Simulation summary

mBJ gives Cd6S3Se2Te in P31m a calculated minimum direct band gap of 1.880 eV.
WC gives trigonal Au9InSb2 in P-3m1, No. 164 a volume of 18.7 Å³/atom.
r²SCAN+D3(BJ) predicts that Sr2Ca2Mg2Sb3As in Cm has a hole effective mass (harmonic mean over directions) of 0.362 m0.
DFT-PBEsol gives tetragonal Au2CuSc3 in P4/mmm, No. 123 a volume of 18.1 Å³/atom.
r²SCAN+rVV10 gives orthorhombic AuC2Ca in Amm2, No. 38 (on the lattice of CaNiC2) a near-Fermi-level density of states (DOS, window half-width ≈ 0.2 eV) of 0.177 states/eV per atom and a mean carrier speed at the Fermi energy of 6.052 10⁵ m/s.
MACE-MPA-0 (machine-learned potential) predicts that tetragonal CuHfSc2 in P4/mmm, No. 123 (+0.5% uniaxial strain along [001]) has a strain energy of 0.097 meV atom⁻¹ and a longitudinal stress in uniaxial tension (+) or compression (−) of 0.310 GPa.
B3LYP gives orthorhombic ordered Ga0.75Al0.25P0.5Sb0.5 in Cmm2, No. 35 (+1.5% uniaxial strain along [001]) a calculated band gap E_g of 1.11 eV.
hybrid DFT (HSE06) gives trigonal N2SiZn in P3m1, No. 156 a calculated band gap E_g of 2.08 eV.
DFT-PBEsol predicts that monoclinic MgS4Te2Zn5 in Cm, No. 8 (remark: doubtful) has a total (electronic + ionic) dielectric constant of 9.7.
GAM predicts that cristobalite-type AlO4P in I-4, No. 82 (+1.5% uniaxial strain along [100]) has a strain energy of 0.095 meV atom⁻¹ and a longitudinal stress in uniaxial tension (+) or compression (−) of 0.806 GPa.
hybrid DFT (HSE06) predicts that orthorhombic Bi2O2S in Pnnm, No. 58 (+1% uniaxial strain along [001]) (remark: without LO-TO splitting) has a highest-frequency Γ mode without LO–TO splitting of 562 cm-1.
hybrid DFT (HSE06) gives tetragonal Ag2BeS4Si in I-4, No. 82 (remark: doubtful: it includes the strain energy of another functional's geometry) an E_f of -0.66 eV atom⁻¹.
DFT (LDA) gives SnCdSeTe in P63mc a wavenumber of the lowest-lying optical phonon at the Brillouin zone centre (negative if imaginary) of 16.23 cm-1.
PET-OMat-S (machine-learned potential) gives hexagonal Au5Mn in P-62m, No. 189 (+6.75% shear strain between [0001] and [1-100]) (remark: without LO-TO splitting) a highest-frequency Γ mode without LO–TO splitting of 164 cm-1.
Experiment gives SrZn5 (Pnma) a volume of 19.59 Å³/atom (diffraction). hybrid DFT (HSE06) predicts that hexagonal SrZn5 in P6/mmm, No. 191 has a volume of 19.1 Å³/atom.
HISS+SOC predicts that cubic AlPt3 in Pm-3m, No. 221 (+0.8% biaxial strain in the (110) plane) (remark: without LO-TO splitting) has a highest-frequency Γ mode without LO–TO splitting of 222 cm-1.
Experimentally, Ba2ScSbO6 (Fm-3m) has a band gap of 4.2 eV (powder, diffuse reflectance). B3PW91 predicts that Ba2ScSbO6 in Fm-3m has a calculated band gap E_g of 5.48 eV.
hybrid DFT (HSE06) predicts that orthorhombic ordered Ga0.25Al0.75As0.25Sb0.75 in Amm2, No. 38 has an E_f of -0.31 eV atom⁻¹.
DFT (r2SCAN) predicts that orthorhombic CaCuLaPd in Amm2, No. 38 has an e-ph coupling constant of 0.466 and a mean free path l_e of conduction electrons at 300 K of 5.119 nm.
DFT (LDA) predicts that YGaF6 in Fm-3m (remark: without LO-TO splitting) has a highest-frequency Γ mode without LO–TO splitting of 667 cm-1.
DFT (r2SCAN) predicts that Hf2N2Se in P63/mmc has an E_f of -1.90 eV atom⁻¹.
PET-OMat-S+D3(BJ) (machine-learned potential) gives orthorhombic BaO6Ta2 in Pbam, No. 55 a wavenumber of the lowest-lying optical phonon at the Brillouin zone centre (negative if imaginary) of 50.47 cm-1.
PET-OMat-S (machine-learned potential) gives ZrScAg8 in P4/m an E_f of -0.13 eV atom⁻¹.
rMS-RPBEl predicts that monoclinic AlLaSe2 in P2_1, No. 4 has a calculated band gap E_g of 0.40 eV.